Computed values

r2SCAN+rVV10 run on BaAu2SnSb (I-4m2) finished: electric field gradient (EFG) Vzz at barium nuclei = 7.59 ×10²¹ V/m², Ba-site field-gradient asymmetry parameter = 0.00, absolute value of the nuclear quadrupole coupling constant of barium = 43.3 MHz, maximum barium nuclear quadrupole resonance (NQR) frequency = 21.7 MHz, electric field gradient (EFG) Vzz at tin nuclei = -21.5 ×10²¹ V/m², Sn-site field-gradient asymmetry parameter = 0.00
r2SCAN with spin–orbit coupling run on C13H19NO2 (Cc, no. 9) finished: VB spin splitting = 0.00 meV, SOC-induced conduction-band spin splitting = 0.00 meV
r²SCAN run on RhHo2Ge2 (C2/m, no. 12) finished: Ho 5d orbital occupancy per atom = 2.1, Ho 5d-band center vs. EF (occupied states) = -2.55 eV, Rh 4d orbital occupancy per atom = 8.4, Rh 4d-band center vs. EF (occupied states) = -2.66 eV, Ge 4s orbital occupancy per atom = 1.3, Ge 4s-band center vs. EF (occupied states) = -8.99 eV
HSE06 with spin–orbit coupling run on tetragonal InTe (I4/mcm) finished: mh* in the heaviest direction = 1.8 mₑ, hole DOS effective mass = 0.44 mₑ, effective density of states at the valence band edge at room temperature = 7.4e+18 cm^-3; vs lab value: hole mass = 0.26 m_e (tetragonal)
r²SCAN run on ZrPdCuGa (F-43m) finished: wavelength of the reflectance dip = 410 nm, reflectivity at the dip = 38 %
r²SCAN run on Ga3KFr2F12 (R-3m, no. 166) finished: electric field gradient (EFG) Vzz at francium nuclei = -9.82 ×10²¹ V/m², Fr-site field-gradient asymmetry parameter = 0.00, electric field gradient (EFG) Vzz at potassium nuclei = 1.36 ×10²¹ V/m², K-site field-gradient asymmetry parameter = 0.00, absolute value of the nuclear quadrupole coupling constant of potassium = 1.98 MHz, maximum potassium nuclear quadrupole resonance (NQR) frequency = 0.989 MHz
r²SCAN run on Ga9Co3Tm2 (Cmcm, no. 63) finished: density of electronic states at εF = 0.34 per eV per atom
r²SCAN run on TaNbFe (I4mm) finished: calculated VBM–CBM gap = 0.00 eV
r²SCAN run on InRuNb6 (Pm-3, no. 200) finished: density of electronic states at εF = 0.72 per eV per atom
r2SCAN+U shifted to the HSE06 gap run on MoVCrO6 (P42nm, no. 102) finished: refractive index for 589 nm light polarised normal to the c axis = 4.03, refractive index along the c axis at 589 nm = 3.15
HSE run on NiBiLi4O6 (C2, no. 5) finished: calculated smallest valence-to-conduction band separation at the same k-point = 2.38 eV
r²SCAN run on Hf3Ni2Pd2As4 (Pm) finished: dNN(Ni–As) = 2.36 Å, dNN(Pd–As) = 2.48 Å, dNN(Hf–As) = 2.58 Å
r²SCAN run on PdLaF7 (P21/c, no. 14) finished: C11 = 87.6 GPa, C12 = 26.5 GPa, C13 = 40.4 GPa, C22 = 43.8 GPa, C23 = 32.1 GPa, C33 = 73.4 GPa
r2SCAN+rVV10 run on PtS6Br2 (P-1, no. 2) finished: shortest S–S distance = 2.04 Å, dNN(Pt–S) = 2.27 Å, dNN(Pt–Br) = 2.45 Å
HSE run on Nb8PtSe20 (C2/m, no. 12) finished: calculated VBM–CBM gap = 0.00 eV
HSE run on HfCu2Li2S4 (C2/m, no. 12) finished: calculated VBM–CBM gap = 1.21 eV
r2SCAN+rVV10 run on C6H18N8O6S2 (P-1, no. 2) finished: volume per atom = 8.8 Å^3/atom; vs lab value: volume = 9.19 Å³/atom (100 K, diffraction)
r²SCAN run on Sm2Re3Si5 (P4/mnc) finished: mean Sm Bader volume = 17.3 Å^3, mean Re Bader volume = 19.6 Å^3, mean Si Bader volume = 15.2 Å^3
r²SCAN run on La2Rh4Ga3 (Cmce) finished: 450 nm reflectance = 52 %, 550 nm reflectance = 53 %, 633 nm reflectance = 53 %, 650 nm reflectance = 53 %
r2SCAN+rVV10 run on NpCeSr2As4 (P2/m, no. 10) finished: E_form = -1.43 eV atom⁻¹
r2SCAN+U run on BiCr3(BO3)4 (R32) finished: average QTAIM charge of Bi = 2.08 e, average QTAIM charge of Cr = 1.96 e, average QTAIM charge of B = 2.42 e, average QTAIM charge of O = -1.47 e
r2SCAN+U run on Fe8CoZn3O16 (P-4m2, no. 115) finished: Pugh ratio (K/G) = 2.47, vl = 7.34 km s⁻¹, transverse acoustic velocity = 3.76 km s⁻¹, average acoustic velocity = 4.22 km s⁻¹, Debye temperature TD = 568 K, minimum lattice contribution to the thermal conductivity = 1.7 W/(m K)
r²SCAN run on Zr3Ni6Ga2 (Im-3m) finished: ε′(633 nm) = -10, imaginary part of the dielectric function at 633 nm = 31
r²SCAN run on Sn2Au (Pnnm, no. 58) finished: L* (CIELAB colour) = 87, colour parameter a* = -1, CIELAB b* = -1, metric chroma C*ab = 1
r²SCAN run on gamma-lead orthovanadate finished: mean Pb Bader volume = 20.1 Å^3, mean V Bader volume = 7.3 Å^3, mean O Bader volume = 14.2 Å^3
r²SCAN run on Zn3Mg4 (P6/mmm, no. 191) finished: absorption cross section per unit volume of a small sphere in water from 400 to 700 nm = 6.1 μm²/μm³, absorption cross section per unit volume of a small sphere in water from 700 to 1350 nm = 1.7 μm²/μm³
r²SCAN run on Al4Pt3Sr2Si (P-4m2, no. 115) finished: density of electronic states at εF = 0.46 per eV per atom
r²SCAN run on In6BaGe2 (P4/mmm, no. 123) finished: absorption cross section per unit volume of a small sphere in water from 400 to 700 nm = 9.5 μm²/μm³, absorption cross section per unit volume of a small sphere in water from 700 to 1350 nm = 2.5 μm²/μm³
r²SCAN run on Na2SrIrO4 (I-4m2) finished: average QTAIM charge of Na = 0.88 e, average QTAIM charge of Sr = 1.61 e, average QTAIM charge of Ir = 1.36 e, average QTAIM charge of O = -1.18 e
HSE run on VTi15O24 (P1, no. 1) finished: calculated VBM–CBM gap = 1.64 eV
r²SCAN run on PaCeSr2O6 (P21/c, no. 14) finished: average QTAIM charge of Sr = 1.61 e, average QTAIM charge of Ce = 2.09 e, average QTAIM charge of Pa = 2.89 e, average QTAIM charge of O = -1.37 e
r²SCAN run on Sc2InC (R-3m) finished: density of electronic states at εF = 0.27 per eV per atom